First-principles data

When tetragonal BaZn2Ge2 (space group I4/mmm, #139) is calculated with DFT (PBEsol), the resistivity times mean free path, ρλ (along c) is 43.90 10⁻¹⁶ Ω m².

We ran EAM (force field) on L12 AuNi3 and found that its longitudinal speed of sound in a polycrystal is 4.116 km/s, its transverse speed of sound in a polycrystal is 1.992 km/s and its elastic Debye temperature is 288.2 K.

We ran PET-MAD-S 1.6 (machine-learned potential) on CaMgAu2Sn (space group F222) and found that its highest zone-centre vibration of the computed cell is 261.9 cm⁻¹.

When monoclinic Sn3Si5 (space group Cm, #8) is calculated with DFT (PBEsol) (remark: doubtful: the gap is so narrow that the bands may be crossed or inverted), the computed band gap is 0.09 eV.

We ran LC-ωPBE on orthorhombic Sb2ZrO5 (space group Cmc2_1, #36) and found that its computed band gap is 8.74 eV.

We ran MACE-MPA-0 (machine-learned potential) on tetragonal Nb2VMn3 (space group P4/mmm, #123) and found that its shear modulus (Hill average) is 71.23 GPa, its Young's modulus (Hill average) is 193.9 GPa, its elastic constant C11 is 374.0 GPa, its elastic constant C12 is 149.5 GPa, its elastic constant C13 is 168.8 GPa and its elastic constant C33 is 376.2 GPa.

We ran DFT-LDA on rhombohedral LiBeP (space group R-3m, #166) and found that its computed band gap is 0.88 eV.

When tetragonal Ni2AuSi (space group P4/mmm, #123) is calculated with SCAN, the density of states within about 0.2 eV of the Fermi level is 0.673 states/eV per atom and the mean Fermi velocity is 3.443 10⁵ m/s.

We ran DFT (PBEsol) on tetragonal Ag2CuTaTe4 (space group P-42m, #111) and found that its hole mass (harmonic mean over directions) is 0.499 m_e, its shear modulus (Hill average) is 14.41 GPa, its Young's modulus (Hill average) is 36.51 GPa, its elastic constant C11 is 49.73 GPa and its elastic constant C12 is 12.68 GPa.

We ran DFT (PBEsol) on CsNa2Au3Br6 (space group C2/m) and found that its formation energy is -0.89 eV/atom.

We ran MS2 on orthorhombic Ta2HfAl9 (space group Fmmm, #69) and found that its density of states within about 0.4 eV of the Fermi level is 0.239 states/eV per atom.

When tetragonal ZrNBr (space group P4/nmm, #129) (on the lattice of ThNBr) is calculated with HSE06 hybrid DFT, the computed smallest direct gap is 2.001 eV.

We ran DFT (PBEsol) on La2CdO2 (space group I4/mmm) (remark: without LO-TO splitting) and found that its highest zone-center phonon frequency is 383 cm-1.

When Zr2Ta2Rh (space group I4/mmm) is calculated with HSE06 hybrid DFT, the computed band gap is 0.00 eV.

We ran PET-MAD-S 1.6 (machine-learned potential) on CdMgSSe (space group P-4m2) and found that its bulk modulus is 54 GPa.

When rhombohedral YSc5AlN7 (space group R3m, #160) is calculated with r2SCAN meta-GGA, the mean electron effective mass is 0.27 m_e.

When monoclinic TaW2Nb (space group C2/m, #12) (on the lattice of TaW2Mo) is calculated with DFT-LDA, the density of states within about 0.2 eV of the Fermi level is 0.690 states/eV per atom and the mean Fermi velocity is 6.666 10⁵ m/s.

When B2 PdAl (space group Pm-3m) (+1.2% biaxial strain in the (001) plane) is calculated with HISS (remark: doubtful: the k-mesh, or the interpolation on it, may be too coarse), the lowest optical phonon at the zone centre (negative if imaginary) is 225.1 cm⁻¹.

When rhombohedral Bi2S3 (space group R-3c, #167) (-0.8% uniaxial strain along [0001]) is calculated with HSE06 hybrid DFT (remark: without LO-TO splitting), the highest zone-center phonon frequency is 300 cm-1.

We ran DFT (PBEsol) on tetragonal BePbGe2P4 (space group I-4, #82) and found that its formation energy is 0.07 eV/atom.

We ran r2SCAN+rVV10 on cubic AuSnSb (space group P2_13, #198) and found that its computed band gap is 0.00 eV.

We ran DFT (PBEsol) on tetragonal Cd2AsCl (space group I-42d, #122) (remark: doubtful) and found that its hole mass (harmonic mean over directions) is 4.714 m_e.

When monoclinic Ag2CdSiS3Se (space group Cm, #8) is calculated with LAK (remark: doubtful: it includes the strain energy of another functional's geometry), the formation energy is -0.61 eV/atom.

When WRuCoPt (space group Pmmm) is calculated with DFT-LDA (remark: doubtful: it includes the strain energy of another functional's geometry), the formation energy is -0.13 eV/atom.

When VNi2 (Immm) is measured, the volume is 11.57 Å³/atom (diffraction). When Pt2Mo-type VNi2 is calculated with HSE12s, the volume is 10.9 Å³/atom.

Experimentally, CaSi2O5 (C2/c) has a volume of 10.00 Å³/atom (diffraction). We ran r2SCAN meta-GGA on titanite-type CaSi2O5 and found that its volume is 10.0 Å³/atom.

We ran PET-MAD-S 1.6 (machine-learned potential) on rhombohedral Pt6SnPb5 (space group R32, #155) (remark: without LO-TO splitting) and found that its highest zone-center phonon frequency is 160 cm-1.

When cubic Pd7Hg (space group Fm-3m, #225) is calculated with PET-MAD-S 1.6 (machine-learned potential), the lowest optical phonon at the zone centre (negative if imaginary) is 91.83 cm⁻¹.

We ran r2SCAN meta-GGA on rhombohedral TlSbF6 (space group R-3m, #166) and found that its volume is 16.7 Å³/atom.

We ran DFT (PBEsol) on orthorhombic CdPbGeO4 (space group Pmc2_1, #26) (on the lattice of CdSnGeO4) and found that its density of states within about 0.4 eV of the Fermi level is 0.105 states/eV per atom.

When rhombohedral CuCN (space group R3m, #160) (on the lattice of AgCN) is calculated with HSE06+D3, the computed smallest direct gap is 4.691 eV.

We ran WC on MnCu2Ga (space group Fm-3m) and found that its net magnetic moment is 0.89 μB/atom.